{"compound": "BaHgSe2", "space_group": "No. 26", "system": "Cd dopant on a Hg site (3-fold site), doped with 25% cadmium", "method": "evGW0@PBEsol", "calculated widest gap near the Fermi level [eV]": 1.754, "calculated gap between filled and empty levels [eV]": 1.754, "measured": "undoped BaHgSe2 (Pmc21): band gap 1.56 eV (optical diffuse reflectance spectroscopy)"}
{"compound": "SrNb2V2O11", "space_group": "No. 8", "system": "Hf dopant on a vanadium site (site 1 of 2), substitution level 1/4", "method": "r²SCAN+D3(BJ)", "net spin moment of the cell [μB]": 1, "largest spin moment on one atom [μB]": 0.770}